Formula  Symmetry  Case  Theory  Remark  Result  experiment
Al$_{6}$TaTi  P4/mmm  neutral Al-on-Ta antisite defect, 32-atom supercell  PBE  -  mean outward shift of the defect site's first shell of neighbours 0.028 Å; largest shift of a host atom 0.055 Å  -
M'-O$_{4}$TaY  P2/c  N-on-O substitution (4-fold site), doped with 6.25% nitrogen  PBE  -  calculated widest gap near the Fermi level 2.642 eV; calculated gap between filled and empty levels 0.764 eV  O4TaY (P2/c): optical gap = 5.1 eV (at an unstated temperature, from absorption and luminescence, on a powder)
ScCu2GaO4  P-3m1  (11-20) surface, 7.7 Å film  HSE06  -  calculated smallest direct gap 2.371 eV  -
As$_{2}$BaPd$_{2}$  P2/m  neutral interstitial Ba, 30-atom supercell  PBEsol  -  largest shift of a host atom 0.692 Å  -
Co$_{3}$Ge$_{2}$Se$_{2}$  R$\bar{3}$m  -  r2SCAN  doubtful: it includes the strain energy of another functional's geometry  formation energy 0.03 eV per atom  -
O$_{2}$W  R3m  2D sheet, layer count 4  PBE+D3(BJ)  -  mean distance to the nearest neighbour 2.052 Å; height between the outermost atoms 17.61 Å; mean spacing of the layers 5.040 Å  -
AuBiO$_{3}$  Ama2  (0 1 0) surface, thickness t = 19.8 Å  PBEsol  -  electron affinity 4.73 eV  -
ordered In$_{0.5}$Ga$_{0.5}$P$_{0.5}$As$_{0.5}$  P3m1  neutral As monovacancy (next to 3 Ga and 1 In), 32-atom supercell  PBE  -  mean outward shift of the defect site's first shell of neighbours -0.068 Å; largest shift of a host atom 0.625 Å  -
KYOS  Pmm2  -  PBEsol  -  mean electronic relative permittivity 3.543; long-wavelength refractive index (mean over directions) 1.882  -
AlIn$_{2}$P$_{2}$Sb  Imm2  (0 1 0) surface, thickness t = 10.6 Å  PBE0@PBE  -  ionization potential 5.32 eV  -
WRe2S6  -  sheet  PBEsol  doubtful  density of states within about 0.4 eV of the Fermi level 0.718 states/eV per atom  -
ordered GeS$_{0.5}$Se$_{0.5}$  Pmc2$_{1}$  2D sheet, 1 layer thick  LDA  -  electron affinity 3.65 eV  -
AsGa$_{2}$N  P3m1  (11$\bar{2}$0) surface, thickness t = 3.6 Å  PBEsol+D3(BJ)  -  electron affinity 3.19 eV  -
ordered ZnS$_{0.6}$Se$_{0.4}$  R3m  (11$\bar{2}$0) surface, thickness t = 3.9 Å  PET-OMat-S (machine-learned potential)  -  surface energy 0.25 J/m²  -
C  Fmmm  neutral vacancy, 24-atom simulation cell, with respect to the elemental phases  SCC-DFTB+LJ (tight binding)  doubtful: it includes the strain energy of another functional's geometry  formation energy 8.21 eV  C (graphite, P63/mmc): vacancy formation energy = 7 eV (for C)
Al$_{2}$InSb$_{3}$  I$\bar{4}$m2  -  r2SCAN+D4  doubtful: it includes the strain energy of another functional's geometry  formation energy -0.21 eV per atom  -
Al$_{3}$PSb$_{2}$  I$\bar{4}$m2  Ge-on-P substitution, 1 in every 5 substituted  PET-OMat-S (machine-learned potential)  -  substitution energy 1.28 eV  -
InGa3AsPSb2  Cm  (010) surface, 6.3 Å film  PBEsol  -  electron affinity 4.74 eV  -
Au$_{5}$Ba  P6/mmm  Sr-on-Ba substitution, 1 in every 6 substituted  r2SCAN  doubtful: the k-mesh, or the interpolation on it, may be too coarse  lattice constant a 5.844 Å; lattice constant c 4.492 Å  -
As$_{3}$Cs$_{6}$In  P2$_{1}$/m  -  HSE06@PBE  -  calculated band gap 1.16 eV  -
Si$_{2}$TaTi  P$\bar{6}$m2  Zr-on-Ti substitution, doped with 25% zirconium  SCAN  -  density of states within about 0.4 eV of the Fermi level 0.461 states/eV per atom  -
tetragonal NaTaO3  P4/mbm  -  PBE  -  calculated band gap 2.41 eV  NaTaO3 (perovskite, Pnma): band gap = 3.96 eV
NaBH4  P42/nmc  neutral Na vacancy, 24-atom cell  LDA  -  net spin moment of the cell 1 μB; largest spin moment on one atom 0.206 μB  -
Mo$_{2}$Nb$_{2}$W$_{3}$  C2/m  (1 0 0) surface, thickness t = 9.9 Å  PBE  -  work function 3.84 eV  -
Se$_{4}$TaTl$_{3}$  I$\bar{4}$3m  -  PET-MAD-S 1.6 (machine-learned potential)  -  volume 31.7 Å³ per atom  -
NbO$_{6}$Pb$_{2}$Sc  Amm2  -  r2SCAN  -  hole mass (harmonic mean over directions) 0.622 m_e  -
LiMnVO4  Cmcm  -  r2SCAN  not the ground state  lattice constant a 5.751 Å; lattice constant b 8.622 Å; lattice constant c 6.296 Å  a = 5.764, b = 8.742, c = 6.363 Å (297 K, diffraction, on the paper's own axes)
CGe$_{7}$  P3m1  neutral C-on-Ge antisite defect (site 3 of 7), C-rich limit, 32-atom supercell  LDA  doubtful: it includes the strain energy of another functional's geometry  formation energy 3.05 eV  -
ordered In$_{0.5}$Ga$_{0.5}$P  Cm  -  PBEsol  -  volume 22.7 Å³ per atom  -
C$_{2}$NbSi  Cm  -  MACE-MPA-0 (machine-learned potential)  -  formation energy 0.05 eV per atom  -
CsCl-type LaZn  Pm-3m  -  r2SCAN  -  density of states within about 0.4 eV of the Fermi level 0.929 states/eV per atom  -
IK  Fm$\bar{3}$m  -  PBEsol  -  volume 42.7 Å³ per atom  volume = 43.78 Å³/atom (diffraction)